compound  symmetry  case  observed  method  remark  result
Ni₃Co₃P₄  Pmm2  neutral point defect Vac_P (next to 4 Co and 3 Ni), 30-atom cell, from the pure elements  -  DFT-PBE  -  defect formation energy 1.90 eV
Ga₂FeF₉  P-3m1  -  -  LDA+U  -  theoretical band gap 3.29 eV
ordered NbAs₀.₇₅P₀.₂₅(010) slab  Cm  8.5 Å film  -  DFT-PBEsol  -  work function 4.48 eV
SnGeSi(010) slab  Cm  8.4 Å film, hydrogen-capped  -  DFT-HSE06  -  electron affinity 3.25 eV
ordered In₀.₄Ga₀.₂Al₀.₄As  R3m  -  -  DFT-PBEsol  without LO-TO splitting  top optical phonon 369 cm-1
SnHfS₄  P-3m1  -  -  revTPSS  -  theoretical widest gap near the Fermi level 1.117 eV; theoretical gap between filled and empty levels 1.117 eV
β-Nb2N  P-31m  -  -  RPBE  -  density of states within about 0.4 eV of the Fermi level 0.414 states/eV per atom
WC-type niobium nitride(11-20) slab  P-6m2  10.3 Å film  -  PET-OMat-S (machine-learned potential)  -  surface energy 2.73 J/m2
zinc tin nitride (ZnSnN₂)  Pca2₁  (100) slab, 8.9 Å film  -  DFT-r2SCAN  -  theoretical smallest direct gap 0.442 eV
ordered NiP₀.₅As₀.₅(11-20) slab  P-6m2  5.2 Å film  -  DFT-r2SCAN  -  work function 5.04 eV
AlGaScInO₆  R3  -  -  DFT-PBEsol  -  mean electron mass 0.34 m_e
NbSSe  P63mc  sheet, 1 layer  -  MS2  -  theoretical band gap 0.00 eV
ordered AlP₀.₄As₀.₆(11-20) slab  R3m  4.0 Å film  -  PBE+D4  doubtful: it includes the strain energy of another functional's geometry  surface energy 0.83 J/m2
ordered Cd₀.₅Zn₀.₅Se(11-20) slab  P3m1  6.1 Å film  bulk Cd0.5Zn0.5Se (alloy, F-43m): band gap 2.1 eV (experimental value quoted from Adachi's 2009 compilation)  HSE06@PBE  -  theoretical smallest direct gap 2.928 eV
cadmium selenide (CdSe)  -  film with its surfaces parallel to the (10-10) planes, about 11 Å thick, with S for the outermost Se  -  DFT-PBEsol  -  electron affinity 4.63 eV
wurtzite aluminum phosphide(10-10) slab  -  13.3 Å film  bulk AlP (phase not stated): smallest direct gap 3.62 eV (77 K)  HSE06@PBE  -  theoretical smallest direct gap 2.709 eV
B₃N₂P  R32  point defect C_N (site 2 of 2), 1 in 12  -  PBE+D3  doubtful: it includes the strain energy of another functional's geometry  substitution energy 3.31 eV
MoNbS₄  Pmma  point defect Sb_Nb, 1 in 4  -  DFT (LDA)  doubtful: it includes the strain energy of another functional's geometry  substitution energy 5.45 eV
4H-cadmium iodide  -  atomically thin sheet, 1 layer  -  r2SCAN+D4  -  electron affinity 3.74 eV
TiNbSi4  F222  -  -  DFT-PBE  -  volume 14.5 Å³/atom
TaNbC2  P-6m2  (11-20) surface, 5.5 Å film  -  DFT-PBEsol  -  density of states within about 0.2 eV of the Fermi level 0.262 states/eV per atom
ordered Ta₀.₅Nb₀.₅P(100) slab  Imm2  9.9 Å film  -  DFT-r2SCAN  -  work function 4.70 eV
SnAl₂Ga₂O₈  C2/m  neutral point defect Vac_Ga, 39-atom cell  -  DFT (LDA)  -  net spin moment of the cell 3 μB; largest spin moment on one atom 0.475 μB
MoTe2  P21/m  Sb substituting for Te (site 2 of 4), 12.5% Sb  -  PBE+D3(BJ)  -  lattice constant a 6.332 Å; lattice constant b 3.455 Å; lattice constant c 13.10 Å; mean distance from the doped site to its 3 nearest neighbours 2.739 Å; change in volume per atom -1.584 %
L11 CuNi(11-20) slab  -  6.2 Å film  -  MEAM (force field)  -  surface energy 1.66 J/m2
HgFe₃C  Pm-3m  -  -  MACE-MPA-0 (machine-learned potential)  -  volume 11.8 Å³/atom
B2NP  R3m  (11-20) surface, 8.7 Å film  -  vdW-DF  -  electron affinity 4.55 eV
Ge₂Si  P3m1  -  -  DFT-PBE  -  lattice constant a 3.995 Å; lattice constant c 9.781 Å
TaSiC₂  P3m1  neutral point defect Vac_Si, 36-atom cell  -  DFT-r2SCAN  -  density of states within about 0.4 eV of the Fermi level 0.313 states/eV per atom
ZrBaTe₆  Amm2  -  -  PBE+D3(BJ)  -  lattice constant a 4.309 Å; lattice constant b 4.323 Å; lattice constant c 26.02 Å; density 6.811 g/cm³; mean distance to the nearest neighbour 3.085 Å; mean spacing of the layers 13.01 Å
hafnium silicate (HfSiO₄)  F-43m  (110) slab, 5.8 Å film  -  DFT-PBE  -  surface energy 0.52 J/m2
nickel trialuminide (NiAl₃)  R-3m  (11-20) slab, 5.6 Å film  -  vdW-DF-cx  -  work function 4.12 eV